First-principles data

In experiments on unstrained BaTiO3 (Pm-3m), the band gap is 3.41 eV (thermal gap from high-temperature equilibrium conductivity (above 600 C), conductivity minimum vs PO2). DFT (r2SCAN) gives cubic BTO ((110) plane strained biaxially by -3%) a calculated Eg (direct) of 2.207 eV.
LDA+SOC gives LaPt3B (P6/mmm) (+1.6% biaxial strain in the (0001) plane) a N(E) within ~0.2 eV of EF of 0.504 states/eV per atom.
DFT (PBEsol) predicts that tetragonal CsKMgSe2 (P-4m2) has a calculated Eg (direct) of 1.758 eV.
DFT (PBE) gives Ni2CuSn (P3m1) (-1.5% biaxial strain in the (0001) plane) an a-axis lattice constant of 4.176 angstrom, a length of lattice vector c of 10.52 angstrom, a volumetric mass density of 9.396 g cm⁻³, an avg. NN distance rNN of 2.544 angstrom, a smallest first-neighbour distance of tin of 2.523 angstrom and a distance from tin to the furthest atom in its first coordination sphere of 3.055 angstrom.
DFT (PBE) gives rhombohedral LuYAl2O6 (R32) ((0001) plane strained biaxially by -1%) a strain component in the direction normal to (0001) of 0.506 %.
PET-OMat-S (machine-learned potential) predicts that monoclinic Mo4GaSe4S4 (Cm) has a K0 of 84 GPa.
DFT (r2SCAN) gives Rb2Y2S3O (Pm) a volumetric mass density of 3.786 g cm⁻³, an avg. NN distance rNN of 2.684 angstrom, an a-axis lattice constant of 6.777 angstrom, a cell parameter along the b axis of 3.907 angstrom, a length of lattice vector c of 7.979 angstrom and a β (conventional cell) of 106.9 deg.
DFT (PBE) gives hexagonal ScTaGeO (P-6m2) (remark: doubtful: it includes the strain energy of another functional's geometry) a ΔEf of -1.1 eV atom⁻¹.
When SiO2 (P213) is measured, the volume is 15.29 Å³/atom (diffraction). CHGNet 0.3.0 (machine-learned potential) predicts that cubic silicon dioxide (P213) has a mean atomic volume of 16 Å³ per atom.
DFT (r2SCAN) predicts that orthorhombic TlTaS3 (Pnma) has a distance from sulfur to the furthest atom in its first coordination sphere of 2.762 angstrom.
HSE06@PBE predicts that orthorhombic GeSi2 (Imm2) ((001) plane strained biaxially by +0.8%) has a calculated bandgap of 0.9 eV.
DFT (PBE) predicts that cotunnite-type zirconium dioxide has a relative energy (fluorite-type polymorph taken as zero) of 40.62 meV per atom.